First-principles data

crystal & space group & theory & remark & V/N [Å³/atom] & measured \\
\hline
SrSi2 & R-3m & MACE-MPA-0 (machine-learned potential) & - & 24.6 & SrSi2 (P4132): volume = 23.26 Å³/atom (diffraction) \\
C2HfZr & P4/mmm & DFT-LDA & - & 12.2 & - \\
O6SnSr2Zr & Fm-3m & PET-OMat-S (machine-learned potential) & - & 14.2 & - \\
O8Ti3Zr & Cmmm & GFN1-xTB (tight binding) & - & 9.8 & - \\
Pd2Si4TiZr & Pm & PET-OMAD-S (machine-learned potential) & - & 15.4 & - \\
2H-WS2 & P63/mmc & GFN1-xTB (tight binding) & doubtful: it relaxed to a cell whose proportions differ from the given one's by over 8% & 17.1 & volume = 17.68 Å³/atom (diffraction) \\
AgF6K2Mn & Fm-3m & DFT (PBE) & - & 16.2 & - \\
S6SnTa3 & P6_3/mcm & DFT (PBE) & - & 21.5 & - \\